Simulation summary

- CrB-type calcium monosilicide, -3% uniaxial strain along [010]: DFT (PBE) volume per atom 23.5 A^3/atom [experiment: unstrained CaSi (Cmcm): volume 24.22 Å³/atom (diffraction)]
- RuCuAl2 [P4/mmm]: rev-vdW-DF2 computed band gap 0.00 eV
- NbMnB2 [Amm2], no spin: r2SCAN meta-GGA density of states within about 0.4 eV of the Fermi energy 0.806 states/eV per atom
- ordered Hf1.5Zr1.5N2O3 [Cm], +3% uniaxial strain along [010]: r2SCAN meta-GGA (remark: doubtful) hole effective mass (harmonic mean over directions) 2.596 m0
- In4NSb3 [P-4m2]: DFT (PBEsol) computed band gap 0.00 eV
- ordered Zr0.75Hf0.25O2 [Amm2], -2% uniaxial strain along [100]: SevenNet-0 (machine-learned potential) total energy per atom referenced to zero strain 2.869 meV/atom, uniaxial stress (tension positive) -3.981 GPa
- wurtzite indium antimonide: RPBE+D3 bulk modulus B_0 40 GPa [experiment: InSb (zincblende, F-43m): bulk modulus 47 GPa]
- YAlSe3 [P6_3/mmc]: DFT (PBEsol) E − E(Imma) -28.49 meV/atom
- CaAl2TiO6 [P4/mmm]: MACE-MPA-0 (machine-learned potential) elastic stiffness c44 104.5 GPa, Hill-averaged Poisson ratio 0.245, polycrystalline longitudinal sound velocity 9.187 km s⁻¹, transverse wave speed c_T in a polycrystalline solid 5.335 km s⁻¹, Debye temperature Θ_D from the average sound velocity 823.9 K
- FeBN2 [P-3m1], at 8 GPa: rev-vdW-DF2 volume per atom 8.6 A^3/atom
- SnSi2O6 [C2]: AM05 CBM effective mass 0.60 m0
- gallium bismuthide (GaBi) [P4/mmm], on the lattice of GaSb: DFT (PBE) density of states within about 0.2 eV of the Fermi energy 0.466 states/eV per atom, avg. Fermi velocity v_F 10.46 10⁵ m/s
- Y2ScAlO6 [P-6m2], at 6 GPa: MS2 computed direct gap E_g,dir 3.600 eV
- hafnium nitride (HfN) [P6_3/mmc], at 5 GPa: DFT (PBEsol) cell parameter a 3.102 angstrom, cell length c 5.349 angstrom, density 14.34 g/cc, average nearest-neighbor distance 2.235 angstrom, minimum distance from Hf to its nearest neighbors 2.235 angstrom, maximum first-shell bond length around hafnium 2.235 angstrom [experiment: HfN (Fm-3m) at ambient pressure: density 14 g/cm³ (theoretical density)]
- CuPt-ordered In0.5Ga0.5Sb, +0.75% biaxial strain in the (0001) plane: PET-OMat-S (machine-learned potential) total energy per atom referenced to zero strain 0.989 meV/atom, direction-averaged in-plane stress σ_ip (positive for tension) 0.625 GPa
- Cu2ScGaO4 [P-3m1]: DFT (PBE) elastic stiffness c44 24.84 GPa, Hill-averaged Poisson ratio 0.338, polycrystalline longitudinal sound velocity 6.257 km s⁻¹, transverse wave speed c_T in a polycrystalline solid 3.097 km s⁻¹, Debye temperature Θ_D from the average sound velocity 449.6 K
- AgAu2N [P4/mmm], +0.5% biaxial strain in the (001) plane: DFT (PBEsol) volume per atom 19.1 A^3/atom
- WAl5 [P6322]: DFT (PBEsol) (remark: doubtful: it includes the strain energy of another functional's geometry) formation energy per atom -0.16 eV per atom
- ordered Na0.5Li0.5S [P3m1], +0.75% biaxial strain in the (0001) plane: PBE+D3(BJ) hole effective mass (harmonic mean over directions) 1.498 m0
- CuCd2Zn3O6 [P3m1]: PET-OMat-S (machine-learned potential) elastic stiffness c44 24.26 GPa, Hill-averaged Poisson ratio 0.384, polycrystalline longitudinal sound velocity 5.014 km s⁻¹, transverse wave speed c_T in a polycrystalline solid 2.176 km s⁻¹, Debye temperature Θ_D from the average sound velocity 305.7 K
- NbSeTe [P3m1], -3.6% biaxial strain in the (0001) plane, other dimensions held: DFT-LDA computed band gap 0.00 eV
- MnP-type nickel monosilicide [Pnma], -2.4% biaxial strain in the (010) plane: DFT (PBE) computed band gap 0.00 eV [experiment: unstrained NiSi (Pnma): band gap 0 eV (metallic, no gap)]
- VHf2NbO8 [Cmm2]: DFT (PBE) (remark: doubtful) density of states within about 0.4 eV of the Fermi energy 0.305 states/eV per atom, spin polarization around the Fermi energy 96.38 %
- Fe3CoNi [Fmm2], -1.2% biaxial strain in the (100) plane: DFT (PBEsol) cell parameter a 2.897 angstrom, lattice constant b 3.881 angstrom, cell length c 19.32 angstrom, density 8.722 g/cc, average nearest-neighbor distance 2.407 angstrom, minimum distance from Co to its nearest neighbors 2.411 angstrom
- Ti2AgAl5 [P2]: PET-OMAD-S (machine-learned potential) volume per atom 16.1 A^3/atom
- MgSiTe3, 2D sheet: r2SCAN+SOC computed band gap 0.00 eV
- BiSbTe3, 2D sheet, +4.5% biaxial strain in its plane: DFT (PBEsol) valence band maximum below the vacuum level 5.42 eV
- PbMg5S3Se3 [Cm]: r2SCAN meta-GGA CBM effective mass 0.97 m0
- Ga2AlP2As [P3m1]: PET-OMAD-S (machine-learned potential) G_VRH 41.29 GPa, Young's modulus (Voigt–Reuss–Hill average) 104.6 GPa, elastic stiffness c11 138.5 GPa, elastic stiffness c12 47.87 GPa, elastic stiffness c13 38.11 GPa, elastic stiffness c33 147.2 GPa
- Rb4RuS4 [P-43m]: PET-OMat-S (machine-learned potential) bulk modulus B_0 10 GPa
- Tl2NiPbTe4 [I-42m]: DFT (PBEsol) formation energy per atom -0.08 eV per atom
- Pb2AlNbO6 [P4/mmm], -1% biaxial strain in the (001) plane: DFT (PBEsol) volume per atom 12.0 A^3/atom